r²SCAN+D3(BJ) run on InGa4N2As3 in R3m finished: calculated band gap = 0.00 eV
PBEsol run on Pt4Ge in No. 65 finished: calculated band gap = 0.00 eV
HSE06 run on zinc-blende BeS in F-43m, -1.5% biaxial strain in the (111) plane, other dimensions held finished: calculated band gap = 4.05 eV; vs experiment: unstrained BeS (F-43m): band gap 5.5 eV
HSE06 run on Gd2N in No. 166 finished: calculated band gap = 0.00 eV
HSEsol run on V2CuS4 in No. 44, pressure: 5 GPa finished: calculated band gap = 0.00 eV; vs experiment: V2CuS4 (spinel, Fd-3m) at ambient pressure: band gap 0 eV (a metal, no gap)
PBEsol run on WS3 in Im-3 finished: calculated band gap = 0.00 eV
PBE0-1/3 run on Hf3ZrO8 in P-4m2 finished: calculated band gap = 7.62 eV
MS0 run on SrZn2GaSi in I4mm, +1.6% uniaxial strain along [100] finished: calculated band gap = 0.00 eV
HSE06 run on ordered ZnS0.4Se0.6 in No. 44 finished: calculated band gap = 2.68 eV; vs experiment: ZnS0.4Se0.6 (alloy, F-43m): band gap 2.83 eV (film, optical transmittance)
rMS-RPBEl run on zincblende indium(III) phosphide, +2.4% shear deformation between [110] and [001] finished: calculated band gap = 0.72 eV; vs experiment: InP (F-43m): band gap 1.3 eV (p-type)
TASK run on YPSe4 in No. 2, pressure: 1.5 GPa finished: calculated band gap = 2.07 eV
HSE06 run on NaCuSe in No. 63 finished: calculated band gap = 2.53 eV
LDA run on h-BN in P63/mmc, at 6 GPa finished: calculated band gap = 3.90 eV; vs experiment: BN (hexagonal, P63/mmc) at ambient pressure: band gap 6.4 eV (approximate)
M05 run on InAl2P3 in No. 44, -1.2% equibiaxial strain in (001) finished: calculated band gap = 3.22 eV
MS-B86bl run on L21 NbNi2Ga finished: calculated band gap = 0.00 eV; vs experiment: band gap 0 eV (a metal, no gap)
DSH run on TeSe3O8 in Ama2, -1% uniaxial strain along [010] finished: calculated band gap = 5.82 eV
HSE06 run on zincblende aluminum antimonide, -1.5% equibiaxial strain in (110) finished: calculated band gap = 1.56 eV; vs experiment: unstrained AlSb (F-43m): band gap 1.6 eV
HISS run on ordered Fe3Al0.5Ga0.5Ge2 in No. 71 finished: calculated band gap = 0.00 eV
HSE06 run on CaMg2Sb2 in No. 164 finished: calculated band gap = 1.35 eV
HSE06 run on Sc3WZn2 in No. 123 (remark: doubtful: it relaxed to a cell whose proportions differ from the given one's by over 8%) finished: calculated band gap = 0.00 eV
HSE06 run on ordered Ba0.5Sr0.5WO4 in No. 82 finished: calculated band gap = 6.24 eV
PBEsol run on Ga2SeS in P2/m (remark: doubtful: it relaxed to a cell whose proportions differ from the given one's by over 8%) finished: calculated band gap = 1.44 eV
HISS run on Lu2Ni2Al in No. 71 finished: calculated band gap = 0.00 eV
LAK run on PtS2Cl2 in C2/m, +2.4% uniaxial strain along [010] finished: calculated band gap = 0.73 eV
LDA run on ScPtCuIn in No. 216 finished: calculated band gap = 0.00 eV
vdW-DF3-opt2 run on ordered Cs0.5Na0.5ZnP in No. 164 finished: calculated band gap = 0.67 eV
HSE06 run on Rh5Au in No. 123, keeping the Pt5Au lattice finished: calculated band gap = 0.00 eV
HSE06 run on ordered Hf0.25Zr0.75TaN in No. 107 finished: calculated band gap = 0.00 eV
optB88-vdW run on cubic niobium(IV) carbide, under uniaxial strain of +2.25% in the [111] direction, other dimensions fixed finished: calculated band gap = 0.00 eV; vs experiment: unstrained NbC (NaCl type, Fm-3m): band gap 0 eV (a metal, no gap)
optB88-vdW run on Nb2C (niobium subcarbide) in No. 164, -3.6% [0001] uniaxial strain finished: calculated band gap = 0.00 eV; vs experiment: unstrained NbC0.5 (alloy, orthorhombic): band gap 0 eV (a metal, no gap)
LDA run on La4N3 in No. 139 finished: calculated band gap = 0.00 eV
PBEsol+D3(BJ) run on CsCaN3O6 in No. 146 finished: calculated band gap = 2.56 eV